First-principles data

compound & space group & case & theory & remark & result & experimental value \\
\hline
HgBiP & No. 156 & keeping the HgSbP lattice & HSE06 & - & calculated bandgap energy 0.00 eV & - \\
ZrSn$_3$S$_7$Se & No. 156 & - & PET-MAD-S 1.6+D3(BJ) (machine-learned potential) & - & bulk modulus B 39 GPa & - \\
ordered Zn$_{0.5}$Hg$_{0.5}$Te & No. 156 & (11-20) plane strained biaxially by +1.5% & M08-SO & - & calculated minimum direct energy gap 1.982 eV & - \\
HfCuSn & No. 216 & - & HISS+SOC & - & average volume per atom 19.4 Å³/atom & - \\
SrCaOTe & No. 186 & - & r2SCAN+D3(BJ)-ATM & without LO-TO splitting & highest optical phonon frequency at Γ 561 cm-1 & - \\
AgZrSe$_2$ & No. 164 & - & optB88-vdW & without LO-TO splitting & highest optical phonon frequency at Γ 218 cm-1 & - \\
beryllium telluride (BeTe) & No. 164 & - & HSE06+BSE & - & BSE refractive index at 589 nm 2.858 & BeTe (F-43m): refractive index 2.65 (at 589 nm) \\
TiIn$_6$ & No. 225 & - & PBEsol & - & bulk modulus B 59 GPa & - \\
3R delafossite YCuO$_2$ & - & (11-20) plane strained biaxially by +1% & r2SCAN+SOC & - & total energy per atom referenced to zero strain 2.504 meV/atom; average of the two in-plane principal stresses (tension taken as positive) 2.601 GPa & - \\
ErAu$_5$ & No. 216 & - & LDA & - & net magnetization 0.39 μB per atom & - \\
Zr$_2$VMo$_3$N$_6$ & No. 149 & - & r²SCAN & - & average volume per atom 10.5 Å³/atom & - \\
CoPdB$_2$ & No. 38 & - & r²SCAN & - & average volume per atom 9.0 Å³/atom & - \\
Pt$_3$S$_2$Se$_4$ & No. 164 & - & optB88-vdW & - & calculated bandgap energy 0.00 eV & - \\
AgLaF$_4$ & No. 123 & - & PBEsol & - & heat of formation -3.04 eV per atom & - \\
AlBN$_2$ & No. 31 & (001) plane strained biaxially by -1.5% & PET-MAD-S 1.6+D3(BJ) (machine-learned potential) & - & average volume per atom 7.8 Å³/atom & - \\
LaAu2Cd2 & I4/mmm & - & HSE06 & - & average volume per atom 23.7 Å³/atom & - \\
ordered Sr$_2$Zn$_{0.5}$Cd$_{0.5}$Bi$_2$ & No. 8 & +3.6% biaxial strain in (001), no Poisson relaxation & PBEsol & - & total energy per atom referenced to zero strain 22.44 meV/atom; average of the two in-plane principal stresses (tension taken as positive) 2.731 GPa & - \\
Zr$_2$CdN & No. 63 & - & HISS & - & calculated bandgap energy 0.00 eV & - \\
LiMgIrSn & No. 216 & - & r²SCAN & - & average volume per atom 16.2 Å³/atom & - \\
B$_3$P$_2$Sb & No. 156 & +1% biaxial strain in (0001), no Poisson relaxation & PBEsol+SOC & - & calculated minimum direct energy gap 1.327 eV & - \\
WPdSi$_2$ & No. 123 & - & SG4 & - & ρ$_{0λ}$ within the basal plane 9.605 10⁻¹⁶ Ω m²; ρλ figure of merit for c-axis transport 20.05 10⁻¹⁶ Ω m² & - \\
Sr$_2$AsCl & No. 166 & - & AM05 & - & average volume per atom 30.6 Å³/atom & - \\
Mo$_2$WAl & No. 225 & - & PET-OMAD-S (machine-learned potential) & - & average volume per atom 15.2 Å³/atom & - \\
Au$_2$InO$_4$ & No. 88 & - & HSE06 & - & heat of formation -0.35 eV per atom & - \\
Ti$_2$CuHg & No. 123 & - & HSE06 & - & average volume per atom 16.2 Å³/atom & - \\
TiMo$_2$Pt & No. 40 & - & r²SCAN & - & average DOS within approximately ±0.2 eV of the Fermi level 0.915 states/eV per atom & - \\
SrYZn$_2$Ga$_2$ & No. 164 & - & PBEsol & - & average volume per atom 21.7 Å³/atom & - \\
WC-type hafnium monosulfide & - & (11-20) plane strained biaxially by -1.2% & r²SCAN & - & average DOS within approximately ±0.2 eV of the Fermi level 0.063 states/eV per atom; total energy per atom referenced to zero strain 4.452 meV/atom; average of the two in-plane principal stresses (tension taken as positive) -3.623 GPa & - \\
KTaSe2 & P-6m2 & - & PBE0-1/3 & - & calculated bandgap energy 2.01 eV & - \\
Li3MoSe3F3 & R3 & - & HSE06 & - & calculated minimum direct energy gap 0.605 eV & - \\
Ga2Se3S2 & Cm & - & MACE-MPA-0+D3(BJ) (machine-learned potential) & - & average volume per atom 23.5 Å³/atom & - \\
rock-salt scandium monoselenide & No. 225 & (001) plane strained biaxially by -1% & r²SCAN & - & average volume per atom 20.0 Å³/atom & unstrained ScSe (Fm-3m): volume 20.09 Å³/atom (diffraction) \\